First-principles data

| Compound | Symmetry | Functional | Result | measured |
|---|---|---|---|---|
| MnO2 | Pa-3 | DFT-r2SCAN | maximum on-site magnetic moment 2.47 Bohr magnetons; saturation magnetisation μ_0M_s 0.00 T; energy by which FM order is favored over the best competing order -74 meV per magnetic atom | MnO2 (P42/mnm): ordered moment 2.34 μB (for Mn) |
| monoclinic ZnCdCuTe3(401) | C2/m, no. 12 | r²SCAN+rVV10 | surface energy σ 0.31 J m⁻² | - |
| monoclinic Ta3HfN6(30-1) | P21/m, no. 11 | DFT-r2SCAN | work function 4.76 eV | - |
| Cd(HF)F2·H2O | Cmc21 | HSE06+D3 | calculated minimum direct energy gap 5.94 eV; calculated Eg (with SOC) 5.77 eV; volumetric mass density 3.59 g cm⁻³; formation energy with respect to competing phases 50 meV per atom | - |
| monoclinic WSi2N4 | P21/m, no. 11 | DFT-r2SCAN | net spin moment 0.00 μB/atom | - |
| hexagonal BaTe | P63/mmc, no. 194 | r²SCAN+rVV10 | volumetric mass density 5.06 g cm⁻³; formation energy with respect to competing phases 42 meV per atom; atomisation energy per atom 4.44 eV atom⁻¹ | BaTe (Fm-3m): density 5.13 g/cm³ (298 K), cohesive energy 707 kJ/mol, or 3.66 eV per atom (heats of formation) |
| CsNa4LiLu8Y2O18 | C2/m | DFT-r2SCAN | volumetric mass density 6.69 g cm⁻³; atomisation energy per atom 6.20 eV atom⁻¹ | - |
| monoclinic In8Te12S3 | C2/c, no. 15 | r²SCAN+rVV10 | E_f -0.46 eV atom⁻¹ | - |